First-principles data

CdHgZnTe3 (#8) by PET-OMat-S (machine-learned potential) (remark: without LO-TO splitting) → top zone-centre optical mode 162 cm⁻¹
Ti2Ru3IrAl2 (#123) by HSE06 → volume per atom 13.7 A^3/atom
ZnAlPS (#160), biaxial ε∥ = +1%, (10-10) plane by PBE0-1/3 → calculated Eg^dir 4.276 eV
delafossite CuAlO2 (R-3m) by r2SCAN → length of lattice vector a 2.843 Å, c lattice constant 16.97 Å, ρ 5.137 g cm⁻³, ⟨dNN⟩ 1.875 Å, average bond length from Cu to its 2 closest atoms 1.866 Å [lab value: a = 2.863, c = 16.979 Å (diffraction), density 5.104 g/cm³ (rhombohedral, X-ray)]
La2Y2O4TeSe (#38) by AM05 → orientationally averaged electronic relative permittivity εr,∞ 6.701, zero-frequency electronic refractive index (directional average) 2.589
ordered Rb0.25K0.5Na0.25Br (#10), biaxial ε∥ = -1.5%, (001) plane by PBEsol → volume per atom 33.8 A^3/atom
silver aluminium diselenide (#156), +1.5% uniaxial deformation along [1-100], cell otherwise fixed by r2SCAN → strain energy Es 1.482 meV atom⁻¹, σ_uniaxial (tensile > 0) 1.513 GPa
Sc2ZnAl3 (#166), biaxial ε∥ = -0.75%, (0001) plane by HSE06 → calculated bandgap 0.00 eV
CsAuZrF6 (#5) by r2SCAN → min. optical phonon freq. at Γ (imag. as negative) -146.7 cm⁻¹, orientationally averaged electronic relative permittivity εr,∞ 2.180, zero-frequency electronic refractive index (directional average) 1.476
Nb4VCrC2N4 (#8) by HISS → volume per atom 10.0 A^3/atom
TiW5Si4 (P4/mmm) by HSEsol → calculated bandgap 0.00 eV
MgTiZr2C (#123) by r2SCAN → ΔEf -0.42 eV/atom